Computed values

r2SCAN meta-GGA gives wolframite nickel tungsten oxide ((001) biaxial strain, ε = -1%) (remark: not the ground state) a maximum local spin moment of 1.670 μ_B, a strain-induced change in total energy of 2.046 meV per atom and a mean biaxial stress (tension positive) of -3.132 GPa. As measured, NiWO4 (P2/c) has an ordered moment of 2.25 μB (for Ni, by neutron diffraction, on a single crystal).
r2SCAN meta-GGA gives monoclinic H₄FeO₂Br₂ in C2/m a maximum local spin moment of 3.493 μ_B.
HSE06+D3(BJ) predicts that orthorhombic CuRhF₄ (copper rhodium fluoride) in Cmmm (remark: doubtful) has a maximum local spin moment of 0.797 μ_B.
HSE06 hybrid DFT predicts that rhombohedral Na₂MnSnBr₆ (sodium manganese tin bromide) in R3 has a maximum local spin moment of 4.666 μ_B.
HSE06 hybrid DFT gives rhombohedral OsTlCl₆ (osmium thallium chloride) in R3̄m a maximum local spin moment of 2.150 μ_B.
DFT-LDA predicts that CrSnO2 in P63/mmc (-0.75% biaxial strain in the (11-20) plane) has a maximum local spin moment of 3.041 μ_B.
HSEsol gives CoPtAl2 in P21 a maximum local spin moment of 1.423 μ_B.
HSE06+SOC predicts that ZrVI6 in P-31m (remark: not the ground state) has a maximum local spin moment of 2.594 μ_B and a max. abs. orbital moment on a single atom of 0.022 μ_B.
PBEsol+U gives tetragonal Fr₂MnI₂Cl₄ in I4/mmm a maximum local spin moment of 3.779 μ_B.
EV93 predicts that rhombohedral NiZrF₆ (nickel zirconium fluoride) in R3̄m (with the lattice vectors of PdZrF₆) has a maximum local spin moment of 1.780 μ_B.
HISS gives triclinic cupric tungstate (remark: not the ground state) a maximum local spin moment of 0.814 μ_B. Measurements on it find an ordered moment of 0.67 μB (for Cu).
rVV10 predicts that ZrTiVS6 in Cm (on the lattice of ZrTiSnS6) has a maximum local spin moment of 1.030 μ_B.
r2SCAN meta-GGA predicts that trigonal CsNaMoCl₆ (cesium sodium molybdenum chloride) in P312 ((0001) plane strained biaxially by +2.4%, remaining dimensions unchanged) has a maximum local spin moment of 1.525 μ_B, a strain-induced change in total energy of 3.307 meV per atom and a mean biaxial stress (tension positive) of 0.611 GPa.
HSE06 hybrid DFT gives tetragonal CoTiNi₂N (cobalt titanium nickel nitride) in P4/mmm (remark: doubtful) a maximum local spin moment of 1.713 μ_B.
r2SCAN meta-GGA predicts that monoclinic Pb₂Mn₂S₃Te in Pm (remark: not the ground state) has a maximum local spin moment of 4.391 μ_B.
HSE03 gives monoclinic BaCuAuF₆ (barium copper gold fluoride) in C2 a maximum local spin moment of 0.782 μ_B.
N12-SX gives TiTaO4 in I41md a maximum local spin moment of 0.849 μ_B.
TASK predicts that cubic BaSrMnTeO₆ in F4̄3m (remark: not the ground state) has a maximum local spin moment of 4.520 μ_B.
HISS gives trigonal Mn₅HgS₂Te₄ in P3m1 (remark: not the ground state) a maximum local spin moment of 4.723 μ_B.
TPSSh predicts that orthorhombic copper metagermanate in Pmma ([010] axis strained uniaxially by -1%) (remark: not the ground state) has a maximum local spin moment of 0.701 μ_B.
HSE06 hybrid DFT predicts that monoclinic Ba₂V₃O₉ (barium vanadium oxide) in P2₁ ((001) biaxial strain, ε = -1%) has a maximum local spin moment of 0.780 μ_B, a strain-induced change in total energy of 1.087 meV per atom and a mean biaxial stress (tension positive) of -1.172 GPa.
r2SCAN+rVV10 predicts that monoclinic Sr₂CrNbO₆ (strontium chromium niobium oxide) in C2/m (P = 4 GPa) (remark: not the ground state) has a maximum local spin moment of 2.464 μ_B.
HISS predicts that trigonal CaMn₂As₂ (calcium manganese arsenide) in P3̄m1 (remark: not the ground state) has a maximum local spin moment of 4.637 μ_B.
HSE06 hybrid DFT predicts that tetragonal MnPtO₄ (manganese platinum oxide) in I4₁md (remark: not the ground state) has a maximum local spin moment of 2.898 μ_B.